HISS predicts that In2Al3P5 (#166) has a calculated band gap Eg of 0.00 eV.
In the lab, MgZn2O3 (alloy, P63mc) shows a band gap of 3.99 eV (film, optical transmission). evGW0@PBEsol predicts that MgZn2O3 (#115) has a calculated band gap Eg of 3.24 eV.
hybrid DFT (HSE06) gives VWSi2C4 (#156) (on the lattice of HfWSi2C4) a calculated band gap Eg of 0.00 eV.
HSE06+D3(BJ) predicts that In2Ga2TeSe5 (#8) has a calculated band gap Eg of 1.51 eV.
hybrid DFT (HSE06) gives Zr2TiPtSi4 (#6) a calculated band gap Eg of 0.00 eV.
DFT (PBEsol) predicts that Mo4Si2CN (#164) has a calculated band gap Eg of 0.00 eV.
PBEsol+D3(BJ) predicts that Al4Se4BrClI2 (#1) has a calculated band gap Eg of 1.82 eV.
In the lab, ScVO4 (I41/amd) shows an optical gap of 3.49 eV (77 K, lowest band of the luminescence excitation spectrum). hybrid DFT (HSE06) predicts that scheelite-type ScVO4 (I41/a) has a calculated band gap Eg of 4.12 eV.
GW (G₀W₀@r2SCAN) predicts that MgCd2Zn2Te5 (R3m) has a calculated band gap Eg of 1.91 eV.
hybrid DFT (HSE06) gives B3N2As (#119) (at 7.5 GPa) a calculated band gap Eg of 1.67 eV.
DFT (r2SCAN) predicts that Ti4MoV3C4 (#160) has a calculated band gap Eg of 0.00 eV.
hybrid DFT (HSE06) predicts that Ta3Mn (#65) (on the lattice of W3Mn) has a calculated band gap Eg of 0.00 eV.
In the lab, unstrained Cu2O (cuprite, Pn-3m) shows a band gap of 2.2 eV. B3LYP gives Cu2O (#224) (-3% uniaxial strain along [110]) a calculated band gap Eg of 2.45 eV.
hybrid DFT (HSE06) gives SrMgAu2Sn2 (#164) a calculated band gap Eg of 0.00 eV.
hybrid DFT (HSE06) predicts that NbIrZn (#189) has a calculated band gap Eg of 0.00 eV.
hybrid DFT (HSE06) predicts that Hg3ZnSeTe3 (#25) (+0.8% biaxial strain in the (001) plane) has a calculated band gap Eg of 0.31 eV.
RS-DDH predicts that LiHSe (#40) has a calculated band gap Eg of 4.55 eV.
SCAN predicts that Ti2HfCN2 (#139) has a calculated band gap Eg of 0.00 eV.
AM05+SOC predicts that MgNiO2 (#141) (-1% biaxial strain in the (001) plane) (remark: not the ground state) has a calculated band gap Eg of 0.00 eV.
HSE06+D3(BJ) gives Te2SbAsI2 (#6) a calculated band gap Eg of 1.10 eV.
rSCAN gives CrAu3 (#221) a calculated band gap Eg of 0.00 eV.
LDA (VWN) predicts that SrNi2Si2 (#139) (-3.6% biaxial strain in the (001) plane) has a calculated band gap Eg of 0.00 eV.
hybrid DFT (HSE06) gives Sc2HfIr2 (P-3m1) (+2.25% uniaxial strain along [11-20]) a calculated band gap Eg of 0.00 eV.
Experiment gives As2O3 (phase not stated) a band gap of 4.0 eV (approximate value). DFT (r2SCAN) predicts that As2O3 (#114) has a calculated band gap Eg of 3.53 eV.